DFT results

compound	space group	system	theory	remark	result	lab value
CsKTe	#61	-	DFT-r2SCAN	-	atomic volume 45 Å3/atom	-
Li3NbO4	#13	compare: structure	RPBE against the same structure	-	RPBE energy above the lower-energy polymorph in the attempt's report 4 meV atom⁻¹	-
AgScTi2Te6	#162	-	PBEsol, fully quasi-harmonic	-	PBEsol orientation-averaged coefficient of linear thermal expansion α at 300 K in the full quasiharmonic approximation 18.8 ppm/°C	-
vacancy-ordered double perovskite Rb2PdBr6	Fm-3m	-	an optimally tuned hybrid (PBE-based, with a spin-orbit correction)	-	calculated Eg^dir − Eg (optimally tuned hybrid) 0.11 eV	-
CuCoF6	#148	-	DFT-HSE06	-	calculated electronic band gap 2.7 eV	-
Li2BaS2	#139	no spin	DFT-PBE	-	ΔEf -1.6 eV per atom	-
Cs2MoSe4	#88	-	DFT-r2SCAN	-	calculated density 2.83 g/cc; formation energy with respect to competing phases 60 meV atom⁻¹; cohesive energy (E_coh) 3.44 eV per atom	-
FeBr3	#167	-	r²SCAN with spin-orbit coupling, self-consistent	-	self-consistent r2SCAN magnetocrystalline anisotropy constant K -0.33 MJ/m³; MCA energy per magnetic atom calculated self-consistently with r²SCAN -0.209 meV	-
alpha-ThSiO4	-	temperature: 1200	PET-MAD corrected by r²SCAN	-	mean αL (300–1200 K) from MD with a DFT-corrected interatomic potential 4.3 ppm/°C; α_max − α_min among the a, b and c axes (300 K to 1200 K, MD, DFT-corrected potential) 2.6 ppm/°C; magnitude of the mean linear thermal expansion coefficient from 300 to 1200 K 4.3 ppm/°C	-
CdMn2O3	#9	-	r²SCAN+U	-	atomic volume 14 Å3/atom	-
ZnGeS2	#186	-	DFT-r2SCAN	-	magnetic moment 0.0 μ_B/atom	-
ZrTiCu	#107	-	the RPA on formation and cohesion (on PBEsol's orbitals)	from hcp Zr and hcp Ti	ΔEf^RPA -0.12 eV per atom	-
NiMnF6	#201	-	r²SCAN+U	-	calculated Eg (direct) 2.94 eV	-
Mn3As2	P-3m1	-	r²SCAN+U	-	magnetic moment 0.0 μ_B/atom	Mn3As2 (C2/m): net moment 0.198 μB/atom (in a field of 10 kOe, at a low temperature, by magnetometry, on a powder)
Cs6Cr5S8	#8	-	DFT-r2SCAN	-	ΔEf -1.1 eV per atom	-
Zr2RuPtSb2	I-42d	-	DFT-r2SCAN	-	calculated density 9.41 g/cc; formation energy with respect to competing phases -155 meV atom⁻¹; cohesive energy (E_coh) 5.77 eV per atom	-
LiFeRuI6	P312	-	r²SCAN+U+rVV10	-	calculated density 5.47 g/cc; formation energy with respect to competing phases 56 meV atom⁻¹	-
Mg2BN2Cl	#15	-	DFT-r2SCAN	-	ΔEf -1.4 eV per atom	-
Sb2O3	#110	-	DFT-HSE06	-	calculated Eg (direct) 3.82 eV; calculated Eg (with SOC) 3.79 eV	Sb2O3 (orthorhombic, Pccn): optical gap 3.3 eV; Sb2O3 (phase not stated): band gap 4.2 eV
PrThAsTe	#123	-	r²SCAN+rVV10	4f moments left out	magnetic moment 0.0 μ_B/atom	-
Cr2MnC2	#62	-	DFT-PBE	-	magnetic moment 0.0 μ_B/atom	-
Yb2Mg(BO3)2	#166	-	r²SCAN+rVV10	-	atomic volume 11 Å3/atom	-
VCo	P4/mmm	-	DFT-PBE	-	atomic volume 12 Å3/atom	-
KBiPd2O4	P4/mmm	-	DFT-HSE06	-	atomic volume 15 Å3/atom	-
Rb2(N3)Br	#127	-	r²SCAN+rVV10	-	ΔEf -0.8 eV per atom	-
Li2MnCr2F10	#102	-	r²SCAN+U	-	magnetic moment 0.0 μ_B/atom	-
InAs	-	-	DFT-r2SCAN	-	magnetic moment 0.0 μ_B/atom	-
Cs2CuTaS4	#5	-	an optimally tuned hybrid (PBE-based)	-	tuned short-range Fock exchange fraction α 27.8 %; WF spread Ω for the orbital used to tune the hybrid 2.64 Å²	-
K2Ni4GeP3	#6	-	r²SCAN+rVV10	-	calculated electronic band gap 0.0 eV	-
Si3As4O12	R3	-	DFT-r2SCAN	-	ΔEf -2.0 eV per atom	-
VCl4	#13	-	r²SCAN+rVV10	the magnetic order is undecided	magnetic moment 0.2 μ_B/atom	-
Na2SrRu12O24	#87	-	DFT-r2SCAN	-	calculated density 6.92 g/cc; formation energy with respect to competing phases 28 meV atom⁻¹; cohesive energy (E_coh) 5.08 eV per atom; N(EF) 0.25 per eV per atom	-